Calculated properties

- CuGa3Rh2S8 (C2/m), spin-paired calculation: r²SCAN+rVV10 volume 19 Å³ per atom
- AlCrFeScTe6 (P21/c): r²SCAN+rVV10 volume 30 Å³ per atom
- Al5N4 (P3m1): r²SCAN volume 11 Å³ per atom
- Ta4C3 (R-3m): r²SCAN volume 12 Å³ per atom
- Mg2TaO4 (Pnnm): r²SCAN volume 11 Å³ per atom
- ordered In0.5Al0.5SiS3 (R3): r²SCAN volume 21 Å³ per atom
- PtIn2Se5 (I-4m2): r²SCAN+rVV10 volume 26 Å³ per atom
- BSc3Sn4 (P-1): r²SCAN volume 21 Å³ per atom
- Ni6CrO8 (Fm-3m): r²SCAN+U volume 10 Å³ per atom
- O4VY (I41/amd): r²SCAN+rVV10 volume 13 Å³ per atom [lab value: volume = 13.28 Å³/atom (diffraction)]
- BiMoO4 (P21/c): r²SCAN+rVV10 volume 13 Å³ per atom
- KO3P (Pbcm), spin-paired calculation: r²SCAN0 volume 14 Å³ per atom [lab value: KO3P (Pnma): volume = 17.11 Å³/atom (diffraction)]
- Fe4CoB2P (I4/mcm): r²SCAN volume 9 Å³ per atom
- F3InNa4O2 (R-3m): r²SCAN volume 12 Å³ per atom
- MgO3Si (P21/c): r²SCAN volume 11 Å³ per atom [lab value: MgO3Si (Pbca): volume = 10.41 Å³/atom (diffraction)]
- Hf3O5 (P21/c): r²SCAN volume 13 Å³ per atom